DFT results

When the (010) surface plane of TiTaMo2 in Imm2, #44 (film thickness 8.9 Å) is calculated with DFT-PBEsol, the WF is 4.60 eV. When Te_Cl in MgCl2 in P42/mnm, #136 (-1% biaxial strain in the (001) plane, 1/16 doping) is calculated with DFT-PBE, the substitution energy is 3.57 eV. When PbPTe3 in R-3 is calculated with HSE06@PBE, the calculated minimum direct band gap is 1.499 eV. When the (11-20) surface plane of CdHgZn3S5 in R3m, #160 (film thickness 7.8 Å) is calculated with DFT-PBEsol, the VBM depth below vacuum is 5.98 eV. We ran HSEsol on In substituting for Zn in Mg3ZnO4 in P3m1 (1 in 4) (remark: doubtful) and found that its total spin moment ms of the cell is 0.500 Bohr magnetons and its maximum site-projected spin moment is 0.094 Bohr magnetons. When the (001) surface plane of wolframite-type ScTaO4 in P2/c, #13 (film thickness 10.3 Å) is calculated with DFT-PBE, the average distance from each atom to its closest neighbor is 1.941 Å, the z_max − z_min of the slab's atomic positions is 9.417 Å and the minimum nearest-neighbour distance is 1.849 Å. We ran DFT-PBE on WSn2 in P6222, #180 and found that its unit-cell parameter a is 5.246 Å and its c lattice constant is 7.525 Å. When Na2MnCoAs2 in P-4m2, #115 is calculated with DFT (r2SCAN), the electronic density of states near the Fermi level (within about 0.4 eV) is 0.556 states/eV per atom, the spin polarization near the Fermi level is 1.19 % and the maximum site-projected spin moment is 3.303 Bohr magnetons. When the (110) surface of LiSi2N3 in Cmc21 (4.6 Å film) is calculated with PBE0@PBE, the calculated minimum direct band gap is 5.484 eV. We ran rev-vdW-DF2 on Cu2WS2Se2 in Fmm2, #42 (remark: doubtful: it includes the strain energy of another functional's geometry) and found that its E_form is -0.40 eV atom⁻¹. When Ca_Sn× in CaHfAg2Sn4 in P4/mmm, #123 (32-atom simulation cell) is calculated with DFT-PBEsol, the mean radial displacement of the defect's first coordination shell (positive outward) is 0.035 Å and the maximum atomic displacement in the host lattice is 0.231 Å. We ran DFT-PBEsol on the (100) surface plane of Ta2NbC3 in C2/m, #12 (film thickness 13.3 Å) and found that its E_surf is 1.74 J/m2. When a 2D sheet of BiSb3Te6 is calculated with HSE06@PBE, the EA is 4.05 eV. When the (11-20) surface of 2H-SiC in P63mc (7.7 Å film, hydrogen-capped) is calculated with DFT (r2SCAN), the EA is 1.88 eV. When the (001) surface of rock-salt LuBi in Fm-3m (9.2 Å film) is calculated with WC, the WF is 3.75 eV. When the (001) surface plane of B-phase VO2 (film thickness 12.3 Å) is calculated with r²SCAN+D3(BJ)-ATM, the calculated bandgap energy is 0.00 eV. As measured, VO2 (C2/m) has a band gap of 0.6 eV (give or take 0.1, in a phase that strain holds, at an unstated temperature, by infrared spectroscopy and ellipsometry, on a twinned crystal). We ran DFT (r2SCAN) on Mg4Zn3O7 in C2/m, #12 and found that its calculated width of the largest electronic gap close to EF is 2.966 eV and its calculated gap between the highest occupied and lowest unoccupied levels is 2.966 eV. We ran HSE06@PBE on a thin film exposing the (11-20) face of ordered Cd0.5Zn0.5S (approximately 8 Å thick, indexed in the unit cell of the ordered structure) and found that its VBM depth below vacuum is 6.87 eV. We ran DFT-PBE on Bi_S in Mo2SSeTe2 in P3m1, #156 (site fraction 1/4) (remark: doubtful: it includes the strain energy of another functional's geometry) and found that its substitution energy is 1.87 eV. When the (110) surface plane of 3C-AlN (film thickness 7.8 Å) is calculated with DFT-PBEsol, the EA is 3.12 eV. As measured, AlN (wurtzite, P63mc) has an electron affinity of 1.9 eV (298 K). When RuCoSi2 in P21, #4 is calculated with DFT-PBEsol, the E_form is -0.67 eV atom⁻¹. When Vac_Al× (6-fold site) in theta-Al2O3 in C2/m, #12 (O-rich environment, 30 atoms per supercell) is calculated with DFT-PBEsol, the formation enthalpy is 5.00 eV. We ran PET-OMAD-S (machine-learned potential) on HfMo2Si6 in C222, #21 (remark: without LO-TO splitting) and found that its highest-frequency Γ mode without LO–TO splitting is 407 cm-1. We ran DFT-PBEsol on the (100) surface plane of ordered Zr0.5Ti0.5O2 in C2, #5 (film thickness 7.3 Å) and found that its average distance from each atom to its closest neighbor is 1.879 Å, its z_max − z_min of the slab's atomic positions is 6.697 Å and its minimum nearest-neighbour distance is 1.783 Å.